Simulation summary

1. GdMg2Au in Cmcm: r²SCAN modulus of rigidity (G) 25 GPa, modulus of elasticity in tension 67 GPa
2. tetragonal La6Sn3O2 (001) in I4/mmm: r²SCAN surface energy σ 0.54 J/m2
3. orthorhombic Ba2SiS4 in Pnma: the study of doping limits (r2SCAN, against HSE06's band edges) upper limit of the Fermi level under n-type doping, measured down from the CBM 1.38 eV
4. monoclinic Sr2P2Se6 (100) in P2_1/c: r²SCAN surface energy σ 0.24 J/m2
5. cubic Au3TiTe4 in P-43m: r2SCAN+rVV10 formation enthalpy -0.30 eV/atom
6. monoclinic Hf2S3 in C2/m: r2SCAN+rVV10 theoretical density 7.72 g/cm3, energy above the lowest-energy combination of other phases 5 meV/atom, atomization energy per atom 6.31 eV/atom, total DOS at the Fermi energy 0.39 per eV per atom
7. monoclinic CuZnZrTe3 (100) in C2/m: r²SCAN vacuum work function 4.31 eV
8. trigonal PbBr2 in P-3m1: HSE computed smallest direct gap 3.37 eV, computed electronic band gap Eg with SOC included 2.71 eV [expt.: PbBr2 (Pnma): optical gap 3.97 eV (8 K, polarized reflectance), band gap 4.1 eV (8 K, two-photon excitation spectroscopy)]
9. Ca3Pd4Bi8 in Pbam, interstitial Zn: r2SCAN+rVV10 Δμ_tot of the cell upon incorporation of a single Zn atom 0.00 μB
10. hexagonal BaAg2Al3 in P6/mmm: r²SCAN formation enthalpy -0.26 eV/atom
11. monoclinic Y2Ru2Si2C in C2/m: r²SCAN average volume per atom 16.8 Å³ per atom
12. trigonal Li18Ta17TcO36 in P3m1: HSE computed band gap Eg 1.84 eV
13. monoclinic SrMn4O8 (11-2) in C2/m: r²SCAN energy of adsorption of H2O at a metal or metalloid ion site -1.11 eV, energy of adsorption of NH3 at a metal or metalloid ion site -0.92 eV
14. orthorhombic ZnSiAsP in I2_12_12_1: the study of doping limits (r2SCAN, against HSE06's band edges) upper limit of the Fermi level under n-type doping, measured down from the CBM 0.157 eV, p-type dopability limit above the valence band edge -0.20 eV
15. rhombohedral Bi in R-3m: r²SCAN magnetic moment 0.00 μB/atom
16. orthorhombic Ti3ZnN in Cmcm, S interstitial defect: r²SCAN Δμ_tot of the cell upon incorporation of a single S atom 0.00 μB
17. rhombohedral CdAlSbTe in R3m: r2SCAN+rVV10, averaged at 300 K ⟨mh*⟩ 0.41 m0
18. trigonal LiEuCu2P2 in P-3m1: r²SCAN maximum local moment m_max 6.63 μB, μ_0M_s 0.00 T, magnitude of the spin polarisation of the Fermi-level density of states 0.00 %, energetic preference for ferromagnetism over the lowest-lying alternative ordering -4 meV per magnetic atom
19. orthorhombic BaB2Se6 in Cmce: G0W0 from r2SCAN (with r2SCAN's spin-orbit coupling added) computed minimum direct band gap (G0W0+SOC) 3.26 eV, computed difference between the direct and fundamental band gaps (G0W0+SOC) 0.00 eV
20. Ti3VAl2N2 in P3m1: r²SCAN modulus of rigidity (G) 131 GPa, modulus of elasticity in tension 310 GPa
21. orthorhombic Cu2ZnSiSe4 in Pmn2_1: HSE computed smallest direct gap 1.68 eV, computed electronic band gap Eg with SOC included 1.65 eV, theoretical density 5.17 g/cm3, energy above the lowest-energy combination of other phases -15 meV/atom [expt.: smallest direct gap 2.35 eV (wurtz-stannite, 300 K), band gap 2.2 eV (wurtz-stannite, indirect, E parallel to c, extrapolated to 0 K), density 5.25 g/cm³]
22. tetragonal Ba2AgO2Br2 in I4/mmm: r2SCAN+rVV10 theoretical density 6.03 g/cm3, energy above the lowest-energy combination of other phases -43 meV/atom, atomization energy per atom 4.44 eV/atom, total DOS at the Fermi energy 0.10 per eV per atom
23. tetragonal Cd2SiTe4 in I-42m: G0W0 with spin-orbit coupling computed band gap Eg 2.40 eV
24. Fe2CoSn3 in Cmmm, interstitial C: r²SCAN C binding energy (one added atom) -3.00 eV, ΔV on adding one C atom 12.1 Å3, Δμ_tot of the cell upon incorporation of a single C atom -3.52 μB
25. tetragonal Ta4Nb2W3 in I4/mmm: r²SCAN magnetic moment 0.00 μB/atom
26. tetragonal TbNi2GeP (100) in I4mm, slab: large: RPBE DFT-RPBE CH3 adsorption energy 0.35 eV
27. cubic pyrochlore Sc2Ge2O7, Zr incorporated on the Sc sublattice: the study of a defect in HSE06 (with r2SCAN's lattice and size correction) acceptor transition level of the defect above the valence band maximum (HSE06) 5.21 eV, HSE06 depth of the defect's deepest level from the nearer band edge 0.79 eV, HSE06 dopant donor ionization energy EC − ED 0.79 eV
28. SiTe in Cmc21, (010) surface: r2SCAN+rVV10 semilocal EA 4.02 eV, semi-local DFT ionization potential (IP) 4.68 eV
29. La3Ni3Sn4 in I-43d, (310) surface, no spin: r²SCAN surface energy σ 0.96 J/m2
30. LaMg4Cu2 in P42/mnm, (100) surface: r²SCAN surface energy σ 0.99 J/m2
31. triclinic LiAlMo2O8 (10-1) in P-1: band alignment (HSE06, as a correction to r2SCAN+rVV10) (remark: about 0.6 eV less on a face of like energy) lower of the HSE06 electron and hole injection barriers from CdTe 0.01 eV, ΔEc relative to CdTe (HSE06, most stable surface) 0.01 eV
32. SnGeTe2 in Pm, interstitial H: r2SCAN+rVV10, against HSE06's band edges formation energy of H_i⁺ at the VBM 1.52 eV